Calculated properties

Crystal; Symmetry; Case; Method; Remark; Result; experiment
PbLi2; Cmcm; -; r²SCAN; -; volume 20 Å³ per atom; -
calcium peroxide; C2/c; [010] axis strained uniaxially by +3%; DD-RSH-CAM; -; theoretical band gap 7.9 eV; -
Mg2YPd2; I4/mmm; on the lattice of Mg2YNi2; HSE; -; density of states within about 0.2 eV of the Fermi level 0.418 states/eV per atom; -
L10 FePt; P4/mmm; -; vdW-DF-cx; without LO-TO splitting; highest zone-center phonon 257 cm⁻¹; -
InLiF4; Cmmm; -; r²SCAN; -; hole mass (harmonic mean over directions) 1.753 m_e; -
Ag2Au; C2/m; (001) biaxial strain, ε = -2.25%; r²SCAN; -; "lattice constant a 10.60 Å; lattice constant b 2.812 Å; lattice constant c 7.130 Å; density 13.39 g/cm³; mean distance to the nearest neighbour 2.812 Å; shortest distance from Ag to its first shell of neighbours 2.812 Å"; -
RhVSb; F-43m; -; MACE-MPA-0 (machine-learned potential); without LO-TO splitting; highest zone-center phonon 181 cm⁻¹; -
germanium disulfide; I-42d; (110) biaxial strain, ε = +1.2%; GGA-PBEsol; -; volume 24 Å³ per atom; unstrained GeS2 (I-42d): volume = 22.88 Å³/atom (diffraction)
TaPd6Zn; P4/mmm; -; LDA; -; density of states within about 0.2 eV of the Fermi level 0.463 states/eV per atom; -
wurtzite-stannite ZnAg2SiS4; -; (001) biaxial strain, ε = -2%; PBEsol+D3; -; volume 19 Å³ per atom; -
ZrBr4; P2/c; -; r2SCAN+rVV10; -; theoretical band gap 3.3 eV; -
Rb2KP; Fm-3m; -; GGA-PBEsol; -; "hole mass (harmonic mean over directions) 1.050 m_e; shear modulus (Hill average) 5.41 GPa; Young's modulus (Hill average) 14.46 GPa; elastic constant C11 15.97 GPa; elastic constant C12 14.18 GPa"; -
Mn2GeSiAs4; I-4; -; SevenNet-l3i5 (machine-learned potential); not the ground state; bulk modulus 66 GPa; -
Pb3Mg2; R-3m; strained +3.6% in shear between [0001] and [11-20]; rVV10; doubtful; density of states within about 0.2 eV of the Fermi level 0.492 states/eV per atom; -
GaAl5P5As; Cm; +2% biaxial strain in the (001) plane, other dimensions held; r²SCAN; without LO-TO splitting; highest zone-center phonon 432 cm⁻¹; -
Pt3Ru2; R-3m; (0001) plane strained biaxially by +2.4%, remaining dimensions unchanged; PET-OMat-S (machine-learned potential); -; lowest optical phonon at the zone centre (negative if imaginary) 47.33 cm⁻¹; -
Pb3GeSe4; P4/mmm; keeping the Pb3SnSe4 lattice; MS-B86bl; -; theoretical smallest direct gap 0.407 eV; -
La2BiO2; I4/mmm; +1.6% biaxial strain in the (001) plane; GGA-PBEsol; without LO-TO splitting; highest zone-center phonon 415 cm⁻¹; -
LiIBr2; R-3m; -; LDA; -; formation energy -1.1 eV per atom; -
Ni2PtSi4; R-3m; at p = 3 GPa; MACE-MPA-0 (machine-learned potential); -; volume 14 Å³ per atom; -
tin monoxide; Pca21; -; rVV10; -; formation energy -1.4 eV per atom; SnO (P4/nmm): formation enthalpy = -280.7 kJ/mol (298 K)
Hf4C3N; P4/mmm; -; vdW-DF-cx; doubtful: it includes the strain energy of another functional's geometry; formation energy -1.4 eV per atom; -
ZnCdMg2Te4; P-4m2; -; r²SCAN; -; "lattice constant a 4.521 Å; lattice constant c 12.85 Å; density 4.660 g/cm³; mean distance to the nearest neighbour 2.754 Å; shortest distance from Cd to its first shell of neighbours 2.828 Å; longest distance from Cd to its first shell of neighbours 2.828 Å"; -
Ga2ZnPt2; P-3m1; -; TM; -; density of states within about 0.2 eV of the Fermi level 0.288 states/eV per atom; -
BaCuZnGa2; I-4m2; -; r2SCAN+SOC; -; formation energy -0.3 eV per atom; -
Ba4SSe3; R-3m; on the lattice of Pb4SSe3; r²SCAN; -; lowest optical phonon at the zone centre (negative if imaginary) 72.64 cm⁻¹; -
CuScSe2; P4/mmm; -; PET-OMat-S (machine-learned potential); -; bulk modulus 77 GPa; -
AlGaMgSe2Te2; P1; -; r²SCAN; -; hole mass (harmonic mean over directions) 0.946 m_e; -
Sr3CaO4; Cmmm; -; r²SCAN; doubtful; "mean lattice thermal conductivity at 300 K 7.184 W/(m K); mean lattice thermal conductivity at 300 K with a single isotope of each element 7.203 W/(m K)"; -
Al3CuPd2; P-3m1; -; EAM (force field); -; volume 15 Å³ per atom; -
SnZrBa2O6; Fm-3m; -; r²SCAN; -; formation energy -3.1 eV per atom; -
ZnNiPtMg; I-4m2; -; PET-OMat-S (machine-learned potential); -; "elastic constant C44 78.70 GPa; Poisson's ratio (Hill average) 0.322; longitudinal speed of sound in a polycrystal 4.471 km/s; transverse speed of sound in a polycrystal 2.292 km/s; elastic Debye temperature 316.3 K"; -